[DFT-r2SCAN] BaCuP in P-6m2, No. 187: bandgap (r2SCAN, SOC not included) = 0.15 eV
[DFT-r2SCAN] Ce2CdN2Se2 in P42/nmc, No. 137: m_e* (DOS) = 20 m_0, N_C (300 K) = 2.2e+21 per cm³, energy offset of the second conduction band from the first = 0.00 eV, valence-band hole effective mass = 0.84 m_0, m_dh* = 1.5 m_0, effective density of states in the valence band at 300 K = 4.4e+19 per cm³
[DFT-r2SCAN] TiRh5Al4 in P4/mmm, No. 123: L* (CIELAB colour) = 74, CIELAB a* (+ red, − green) = 1, colour coordinate b* = 3, colour coordinate C* (CIELAB) = 3
[r2SCAN+rVV10] C7H10S2 in Fdd2: conduction-band effective mass = 4.20 m_0
[DFT-r2SCAN] Mg8InAl2 in Imm2, No. 44: In 5s projected DOS at the Fermi level (states/eV per In atom) = 0.054, In 5p projected DOS at the Fermi level (states/eV per In atom) = 0.56, Al 3p projected DOS at the Fermi level (states/eV per Al atom) = 0.55
[DFT-r2SCAN] CaCoTa2N4 in Cmcm, No. 63: principal component of the electric field gradient at the calcium site = 2.87 ×10²¹ V/m², electric field gradient asymmetry η at the calcium nucleus = 0.23, magnitude of the Ca quadrupole coupling constant = 2.84 MHz, highest pure quadrupole resonance frequency of calcium = 0.605 MHz, principal component of the electric field gradient at the cobalt site = 5.37 ×10²¹ V/m², electric field gradient asymmetry η at the cobalt nucleus = 0.22
[r2SCAN+rVV10] Ba2AgAs in R-3m, No. 166: elastic tensor component C11 = 45.3 GPa, elastic tensor component C12 = 14.1 GPa, elastic tensor component C13 = 17.7 GPa, elastic tensor component C33 = 26.9 GPa, elastic tensor component C44 = 17.1 GPa, elastic tensor component C14 = 7.3 GPa
[DFT-r2SCAN] yttrium borate in P-1, No. 2: elastic tensor component C44 = 38.9 GPa, elastic tensor component C55 = 59.0 GPa, elastic tensor component C66 = 70.6 GPa, elastic tensor component C14 = 4.0 GPa, elastic tensor component C15 = -55.4 GPa, elastic tensor component C16 = -41.2 GPa
[DFT-r2SCAN] Sc6Ag5Au in Cmmm, No. 65: shortest Sc–Ag distance = 2.92 Å, shortest Sc–Au distance = 2.93 Å
[DFT-r2SCAN] Zr2NiPtCu2In2 in P-4m2: L* (CIELAB colour) = 72, CIELAB a* (+ red, − green) = 3, colour coordinate b* = 0.00, colour coordinate C* (CIELAB) = 3
[DFT-r2SCAN] La2Mg12Ag7 in P-6, No. 174: elastic tensor component C11 = 71.1 GPa, elastic tensor component C12 = 37.8 GPa, elastic tensor component C13 = 52.4 GPa, elastic tensor component C33 = 56.5 GPa, elastic tensor component C44 = 31.7 GPa
[r2SCAN+rVV10 shifted to the HSE06 gap] CsK2In3Br6 in C2/m, No. 12: absorption threshold for vertical transitions at α = 1 μm⁻¹ = 3.52 eV, calculated absorption onset relative to the band gap = 0.41 eV, absorption threshold for vertical transitions at α = 10 μm⁻¹ = 3.82 eV, α_direct at λ = 589 nm = 0.00 per μm, theoretical maximum power conversion efficiency of a 0.5 μm thick solar cell from direct absorption = 1.1 %
[GW (G₀W₀@HSE06)] vanadium dioxide(M2): calculated E_g^dir = 2.06 eV, calculated band gap in the presence of spin-orbit coupling = 1.75 eV, abs(E_VBM↑ − E_VBM↓) = 0.79 eV, separation of the spin-resolved conduction band edges E_c↑ and E_c↓ = 0.72 eV, spectral weight of the quasiparticle peak at the VBM = 0.73, CBM quasiparticle weight Z = 0.73; vs experiment: band gap = 0.6 eV (give or take 0.1, in a phase that strain holds, at an unstated temperature, by infrared spectroscopy and ellipsometry, on a twinned crystal)
[DFT-r2SCAN] TmOs2Si2 in I4/mmm, No. 139: mean atomic volume = 16.4 A^3/atom
[DFT-HSE06] Fe5Al2Si in I4/mmm, No. 139: calculated bandgap = 0.00 eV
[DFT-r2SCAN] ScCoGe3 in Cmmm, No. 65: principal component of the electric field gradient at the scandium site = 1.33 ×10²¹ V/m², electric field gradient asymmetry η at the scandium nucleus = 0.47, magnitude of the Sc quadrupole coupling constant = 7.08 MHz, highest pure quadrupole resonance frequency of scandium = 1.48 MHz, principal component of the electric field gradient at the cobalt site = -3.12 ×10²¹ V/m², electric field gradient asymmetry η at the cobalt nucleus = 0.09
[r2SCAN+U+rVV10] BaMnSn2Br8 in P-1, No. 2: in-plane m_e* = 1.1 m_0, m_e* (DOS) = 1.5 m_0, N_C (300 K) = 4.4e+19 per cm³, energy offset of the next same-spin conduction band = 0.13 eV, valence-band hole effective mass = 2.9 m_0, in-plane hole effective mass m*_h,∥ = 3.7 m_0
[r2SCAN+rVV10] InBiPo in Pnma, No. 62: calculated E_g^dir = 0.29 eV, calculated band gap in the presence of spin-orbit coupling = 0.00 eV
[r2SCAN+rVV10] C9H18ClNO2 in P21: electron mass parallel to the b-axis = 6.2 m_0, electron effective mass along a direction 2° from [001] = 22 m_0
[r2SCAN+U] V3O5F in P21: shortest V–O distance = 1.73 Å, shortest V–F distance = 2.05 Å
[DFT-r2SCAN] CeCdSn2 in P4/mmm: net magnetization = 0.00 μB per atom
[DFT-r2SCAN] Ti5Si2C3 MAX phase: Ti 3d projected DOS at the Fermi level (states/eV per Ti atom) = 0.45, Si 3p projected DOS at the Fermi level (states/eV per Si atom) = 0.14, C 2p projected DOS at the Fermi level (states/eV per C atom) = 0.035
[DFT-r2SCAN] SnP4O12 in Pbcn, No. 60: formation energy from the elements = -2.17 eV/atom
[DFT-r2SCAN] TlCrOsO6 in P312, No. 149: max. atomic-sphere spin moment m_s = 2.12 μ_B
[r2SCAN+U] KCe(SO4)2·H2O in P21/c, No. 14: modulus of elasticity in shear = 17.2 GPa, E = 44.4 GPa, negative ratio of transverse to axial strain = 0.29, ρ_calc = 3.29 g/cm3, bulk modulus (K) = 30.4 GPa, universal anisotropy index A^U = 1.4
[DFT-r2SCAN] Ca8Ir2Cu in Cm: elastic tensor component C11 = 64.7 GPa, elastic tensor component C12 = 17.2 GPa, elastic tensor component C13 = 16.3 GPa, elastic tensor component C22 = 63.3 GPa, elastic tensor component C23 = 20.5 GPa, elastic tensor component C33 = 45.2 GPa
[DFT-r2SCAN] CeCoGa in C2/m, No. 12: principal component of the electric field gradient at the cobalt site = 16.8 ×10²¹ V/m², electric field gradient asymmetry η at the cobalt nucleus = 0.05, magnitude of the Co quadrupole coupling constant = 171 MHz, highest pure quadrupole resonance frequency of cobalt = 36.6 MHz, principal component of the electric field gradient at the gallium site = -6.19 ×10²¹ V/m², electric field gradient asymmetry η at the gallium nucleus = 0.97
[r2SCAN+U] Ca2TiWO6 in P21/c, No. 14: modulus of elasticity in shear = 87.0 GPa, E = 226 GPa, negative ratio of transverse to axial strain = 0.30, ρ_calc = 5.83 g/cm3, bulk modulus (K) = 187 GPa, universal anisotropy index A^U = 0.48
[DFT-r2SCAN] La3Cu2In4 in C2/m, No. 12: shortest Cu–In distance = 2.72 Å, shortest La–In distance = 3.18 Å, shortest La–Cu distance = 3.23 Å
[r2SCAN + spin-orbit coupling] Na3PdRh3S8 in R-3m, No. 166: SOC-induced valence-band spin splitting = 0.00 meV, spin-splitting parameter α of the valence band = 0.00 eV Å, SOC-induced conduction-band spin splitting = 0.00 meV, spin-splitting strength α in the conduction band = 0.00 eV Å
[r2SCAN+rVV10] C12H16Br2N2Na2O7S2 in C2, No. 5: conduction-band effective mass at 6° from the normal to the (001) plane = 5.4 m_0, electron mass parallel to the b-axis = 6.2 m_0, electron effective mass in a direction tilted 6 degrees from the a axis = 30 m_0
[DFT-r2SCAN] Ag14AlSi in Amm2, No. 38: mean atomic volume = 17.0 A^3/atom